First-principles data

formula	symmetry	functional	mean atomic volume [A^3/atom]	lab value
NaTcO3	Pn-3	r2SCAN meta-GGA	12.5	-
MgHgO2	R-3m	r2SCAN+rVV10	13.1	-
Ba8Ti6O19(O2)	P4/nmm	r2SCAN+U+rVV10	13.6	-
Fe23B6	Cmmm	r2SCAN meta-GGA	10.2	Fe23B6 (Fm-3m): volume = 10.74 Å³/atom (diffraction)
Hf9C2N8	P-1	r2SCAN meta-GGA	12.3	-
CsGaSe2	I-4m2	r2SCAN meta-GGA	29.7	-
Ba2CuTaNb2O10	P4/mmm	r2SCAN meta-GGA	15.9	-
Ca2SiS4	P21/m	r2SCAN meta-GGA	22.3	-